HSE run on 2H-ScCuO₂, under uniaxial strain of -1% in the [11̄00] direction finished: calculated E_g^dir = 3.731 eV; vs expt.: unstrained ScCuO2 (3-layer polytype, R-3m): optical gap = 3.88 eV (powder, UV-vis absorption spectra)
GGA-PBEsol run on HfZrAl₂ in #38 finished: ν_H = 0.241, speed of sound (longitudinal, polycrystalline) = 5.514 km s⁻¹, transverse wave speed c_T in a polycrystalline solid = 3.221 km s⁻¹, Debye temperature (elastic) = 399.6 K
GGA-PBEsol run on LiBeP in #129, under uniaxial strain of -0.75% in the [001] direction finished: average transverse strain = 0.098 %
MACE-MPA-0 (machine-learned potential) run on NiAgTe in #129 (remark: without LO-TO splitting) finished: maximum zone-center phonon frequency (no LO-TO splitting) = 132 cm^-1
DD-r2SCANH run on anatase (titanium dioxide) finished: calculated E_g^dir = 4.293 eV; vs expt.: smallest direct gap = 3.98 eV (anatase, experiment quoted from earlier work)
GGA-PBEsol run on Ti₂Pt₂PbSi in #160 finished: atomic volume = 18.5 Å³/atom
r2SCAN+rVV10 run on ScInSe2 in P63/mmc, -2% biaxial strain in the (0001) plane finished: strain energy = 6.119 meV/atom, avg. in-plane stress (+ = tension) = -2.038 GPa
GGA-PBEsol run on Y2S3 in C2/c finished: mean high-frequency relative permittivity = 6.555, directionally averaged long-wavelength refractive index = 2.560; vs expt.: Y2S3 (P21/m): refractive index = 2.61 (at 589 nm, only one index listed)
HSEsol run on Cs₂RbTlPd₂S₄ in #8 (remark: doubtful) finished: hole effective mass m_h* harmonically averaged over directions = 2.572 mₑ
GGA-PBEsol run on BaInZn₂Ge in #44 finished: D(E) averaged from about 0.2 eV below to about 0.2 eV above E_F = 0.268 states/eV per atom, G_VRH = 34.83 GPa, isotropic Young's modulus in the Voigt–Reuss–Hill (VRH) scheme = 85.89 GPa, ħω_p (directional average) = 3.942 eV, (ρλ)_avg over directions = 24.14 10⁻¹⁶ Ω m², ν_H = 0.233
PET-MAD-S 1.6 (machine-learned potential) run on Mg₂AgGaS₄ in #121 finished: atomic volume = 22.1 Å³/atom
MACE-MPA-0 (machine-learned potential) run on HfSn₃S₅Se₃ in #160 finished: atomic volume = 25.3 Å³/atom
mBEEF run on HfNb2Mo3 in Cmmm finished: atomic volume = 16.7 Å³/atom
PET-MAD-S 1.6 (machine-learned potential) run on Ta4Cu3 in P6/mmm finished: atomic volume = 15.2 Å³/atom
r²SCAN run on Ga₄AlN₂Sb₃ in #160 finished: atomic volume = 21.4 Å³/atom
GGA-PBEsol run on TiAuZnGa in #47 finished: B_0 = 135 GPa
PET-OMAD-S (machine-learned potential) run on Cd₃ZnSeTe₃ in #160 finished: single-crystal elastic constant C44 = 13.33 GPa, ν_H = 0.343, speed of sound (longitudinal, polycrystalline) = 3.357 km s⁻¹, transverse wave speed c_T in a polycrystalline solid = 1.641 km s⁻¹, Debye temperature (elastic) = 174.5 K
LDA run on β-sodium disulfide in #194, (0001)-plane biaxial strain: +2% finished: atomic volume = 21.0 Å³/atom; vs expt.: unstrained NaS (R-3m): volume = 26.23 Å³/atom (diffraction)
r²SCAN run on HfNbMo₂N₄ in #156 finished: formation energy per atom = -0.86 eV per atom
r²SCAN run on TaMn₃Ge₂C₂ in #156 finished: density = 8.910 g/cm3, mean NN distance = 2.175 Å, lattice parameter a = 3.060 Å, unit-cell edge length c = 11.83 Å, mean bond length between the Ta site and its 3 nearest neighbours = 2.142 Å
PBEsol+DMFT run on BaSrLaRuO₆ in #146, under uniaxial strain of -1.5% in the [112̄0] direction (remark: not the ground state) finished: maximum dynamically screened moment of a d shell in the paramagnetic state = 2.399 μ_B, max. d-shell μ_inst = 2.708 μ_B
r²SCAN run on chalcopyrite copper gallium diselenide, P = 1 GPa finished: atomic volume = 21.5 Å³/atom; vs expt.: CuGaSe2 (I-42d) at ambient pressure: volume = 21.76 Å³/atom (293 K, diffraction)
vdW-DF-cx run on BaMgAsF in #129 finished: calculated band gap = 1.55 eV
r2SCAN+rVV10 run on LiTlGeF₆ in #149 finished: formation energy per atom = -2.71 eV per atom
PBEsol+D3(BJ) run on InBiS4 in P2/c (remark: doubtful: the gap is so narrow that the bands may be crossed or inverted) finished: calculated E_g^dir = 0.105 eV
r²SCAN run on AgCuGa₂O₄ in #187, P = 1.5 GPa (remark: without LO-TO splitting) finished: maximum zone-center phonon frequency (no LO-TO splitting) = 749 cm^-1
r2SCAN+D3(BJ) run on TaPtAl in #107 finished: formation energy per atom = -0.74 eV per atom
r²SCAN run on Ag3SbTe4 in C2/m finished: atomic volume = 26.9 Å³/atom
r²SCAN run on NaSrZnAs in #44 finished: lattice parameter a = 5.220 Å, b lattice parameter = 5.220 Å, unit-cell edge length c = 7.379 Å, density = 4.144 g/cm3, mean NN distance = 3.196 Å, average distance between As and its 8 nearest neighbours = 3.196 Å
r²SCAN run on Cd₂Zn₅O₇ in #160 finished: density = 6.084 g/cm3, mean NN distance = 1.986 Å, lattice parameter a = 3.292 Å, unit-cell edge length c = 57.90 Å, mean bond length between the Cd site and its 4 nearest neighbours = 2.161 Å
HSE run on BaAu₂Ga₂ in #139 finished: calculated band gap = 0.00 eV
Stillinger-Weber (force field) run on Cd₃HgZn₂Te₆ in #156 finished: B_0 = 47 GPa